Calculated properties

## NaTiBO₄ (I-4)
HSE06 results
computed energy gap: 5.90 eV

## TlTa₂S₄ (Imm2)
r2SCAN+rVV10 results
computed energy gap: 0.00 eV

## MgIn₂GeN₄ (I-42m)
HSE06 results
computed energy gap: 1.95 eV

## Zn₂VN₃ (Cmc2₁)
HSE06 results
computed energy gap: 2.47 eV
observed: Zn2VN3 (alloy, P63mc): band gap 2.15 eV (film, optical transmittance edge)

## Cd₄ZnSe₅ (R3m)
G0W0 with spin-orbit coupling results
computed energy gap: 1.67 eV

## Fe₄₇AlGe₁₆ (I4/mmm)
r²SCAN results
computed energy gap: 0.00 eV

## Zr₃SiO₈ (I-42m), start: r²SCAN
GW (G₀W₀@r2SCAN) results
computed energy gap: 6.19 eV

## Li2Ca (Fd-3m)
r²SCAN results
computed energy gap: 0.00 eV

## Pb₃SnTe₄ (Pm-3m)
HSEsol results
remark: without spin-orbit coupling
computed energy gap: 0.24 eV

## La₃GaO₆ (Cmc2₁)
HSE06 results
computed energy gap: 5.51 eV

## Ga₁₂Al₄AsP₁₅ (R3m)
r2SCANh results
computed energy gap: 2.31 eV

## Zn3WN4 (Pmn21)
HSEsol results
computed energy gap: 3.90 eV
observed: band gap 4.0 eV (powder, diffuse reflectance)

## alpha-Ga2O3 (R-3c)
HSE06 results
computed energy gap: 4.55 eV
observed: band gap 5.1 eV (α, corundum)

## PbTi9O20 (C2/m)
HSE06 results
computed energy gap: 3.11 eV

## HfSn₂O₆ (Pbcn)
DD-r2SCANH with spin-orbit coupling results
computed energy gap: 5.34 eV

## RhTe (P6₃/mmc)
r2SCAN+rVV10 results
computed energy gap: 0.00 eV